RuCoPbO6 [P312]
functional: HSE
remark: doubtful
shear modulus (VRH average): 82.65 GPa
E$_{Hill}$: 217.4 GPa
elastic stiffness coefficient c$_{11}$: 339.3 GPa
elastic stiffness coefficient c$_{12}$: 148.4 GPa
elastic stiffness coefficient c$_{13}$: 142.2 GPa
elastic stiffness coefficient c$_{33}$: 244.8 GPa

CdHg$_2$Se$_2$Te [Imm2]
functional: MGGAC
average electron effective mass: 0.07 m0

HfAu$_3$ [I4/mmm]
functional: GGA-PBEsol
softest optical mode frequency at q = 0 (negative if unstable): 102.2 1/cm

BaPbIn$_2$N$_2$ [Imma]
functional: WC
average volume per atom: 21.8 Å3/atom

gamma-Si$_3$N$_4$ [Fd$\bar{3}$m]
functional: r²SCAN
softest optical mode frequency at q = 0 (negative if unstable): 318.7 1/cm
average lattice thermal conductivity at 300 K: 117.6 W m⁻¹ K⁻¹
lattice thermal conductivity (κ$_{xx}$ + κ$_{yy}$ + κ$_{zz}$)/3 at 300 K with one isotope per element: 121.2 W m⁻¹ K⁻¹
observed: Si3N4 (phase not stated): thermal conductivity 19 W/(m K) (ceramic, hot pressed)

LaCo$_2$B$_2$ [I4/mmm], -3% biaxial (001) strain at constant perpendicular cell length
functional: GGA-PBEsol
softest optical mode frequency at q = 0 (negative if unstable): 140.2 1/cm
phonon contribution to the basal-plane electrical resistivity at 300 K: 21.16 μΩ·cm
phonon contribution to the c-axis resistivity at 300 K: 12.32 μΩ·cm
e-ph coupling constant: 0.303
electron mean free path (EMFP) at 300 K: 7.923 nm
observed: unstrained LaCo2B2 (I4/mmm): resistivity 70 μΩ cm (polycrystal, 300 K, DC four-probe)

1T-PtSe$_2$ [P$\bar{3}$m1]
functional: rev-vdW-DF2
average DOS within approximately ±0.4 eV of the Fermi level: 0.290 states/eV per atom

MoPtAl$_2$ [P4/mmm]
functional: HSE
calculated E$_g$: 0.00 eV

zinc-blende GaSb, -3% biaxial strain parallel to (110)
functional: LDA
average volume per atom: 26.7 Å3/atom

WNi$_6$Zn [P4/mmm], +1% biaxial strain parallel to (001)
functional: r²SCAN
out-of-plane strain ε$_⊥$ for the (001) orientation: -1.170 %

CrSi$_2$ [P6$_4$22]
functional: PBEsol+SOC
calculated direct band gap: 0.527 eV
observed: smallest direct gap 0.67 eV (optical absorption)

ScRhFeCd [F$\bar{4}$3m]
functional: PET-OMat-S (machine-learned potential)
average volume per atom: 16.6 Å3/atom